[r²SCAN] SnAl2Au2 (P63/mmc): reflectivity for light of wavelength 450 nm = 72 %, reflectivity for light of wavelength 550 nm = 64 %, reflectivity for light of wavelength 633 nm = 65 %, reflectivity for light of wavelength 650 nm = 65 %
[HSE] CuPtF6 (Cc): calculated minimum direct band gap = 3.63 eV, calculated band-gap energy (incl. SOC) = 3.60 eV
[r²SCAN] Sc3RhS6 (R-3): modulus of rigidity = 47.9 GPa, modulus of elasticity = 119 GPa, ν = 0.24, theoretical density = 3.61 g cm⁻³, bulk modulus of elasticity = 76.2 GPa, Ranganathan–Ostoja-Starzewski anisotropy index = 0.15
[r2SCAN+U shifted to the HSE06 gap] CuCrTaO6 (P42nm): ordinary index n_o at 589 nm (E ⊥ c) = 3.24, RI at 589 nm (along c) = 3.15
[r²SCAN] La2Zn5Al3 (P-4m2): interband contribution to ε_2 at 3 eV = 14, interband contribution to ε_2 at 5 eV = 7.7
[r²SCAN] Al2Rh2NiFeTi2 (P-4m2): resistivity–mean free path product along the worst axis = 25.1 ×10⁻¹⁶ Ω m²
[r²SCAN] RuTaLiSi (F-43m): E_g (r2SCAN, no SOC) = 0.74 eV
[r2SCAN+U] Ni7Te6O18Cl2 (R-3): mean atomic volume = 15 Å³ per atom; vs experimental value: volume = 14.63 Å³/atom (293 K, diffraction)
[HSE] Y4SiN3 (P63/mmc): calculated band-gap energy = 0.0 eV
[r²SCAN] PtRuNi6 (P4/mmm): real dielectric function ε_1(633 nm) = -13, imaginary part of the relative permittivity at 633 nm = 31
[r2SCAN+rVV10] IrLa4Se3 (Cmmm): formation energy from the elements = -1.9 eV per atom
[r2SCAN+rVV10] IrLaCl (P-3m1): formation energy from the elements = -1.7 eV per atom